| crystal | space group | lab value | method | remark | computed E_gap [eV] |
|---|---|---|---|---|---|
| hexagonal SrTe | #194 | SrTe (Fm-3m): smallest direct gap 3.6 eV (optical spectroscopy) | DFT (r2SCAN) | - | 2.3 |
| rock-salt HfN | Fm-3m | band gap 0 eV (a metal, no gap) | DFT (r2SCAN) | - | 0.0 |
| tetragonal Ba4F4S4Sn | #121 | - | hybrid DFT (HSE06) | - | 3.8 |
| orthorhombic PtSeSn | #29 | - | DFT (r2SCAN) | - | 0.4 |
| monoclinic AlB2BiO6 | #5 | - | hybrid DFT (HSE06) | - | 5.5 |
| LiBeF3 | C2/c | - | hybrid DFT (HSE06) | - | 10.8 |
| Nb2BC | Cmcm | - | DFT (PBE) | - | 0.0 |
| tetragonal CuNdOTe | #129 | band gap 2.26 eV (293 K, optical absorption edge) | DFT (r2SCAN) | 4f levels left out | 1.7 |
| monoclinic S28Ti9Zr5 | #10 | - | hybrid DFT (HSE06) | - | 1.0 |
| CsTl(NO3)2 | Pmm2 | - | hybrid DFT (HSE06) | - | 4.8 |
| triclinic Ge3Te5Tl4 | #1 | - | hybrid DFT (HSE06) | - | 0.9 |
| tetragonal As2CaNi4 | #136 | - | r²SCAN+rVV10 | - | 0.0 |
| tetragonal LaN2Ru | #123 | - | DFT (PBEsol) | - | 0.0 |
| orthorhombic CdLaLiSb2 | #36 | - | hybrid DFT (HSE06) | - | 0.1 |
| orthorhombic ClF3Ge2 | #20 | - | hybrid DFT (HSE06) | - | 4.5 |
| Sr3W2O9 | C2/c | - | DD-r²SCANH with spin-orbit coupling | - | 5.1 |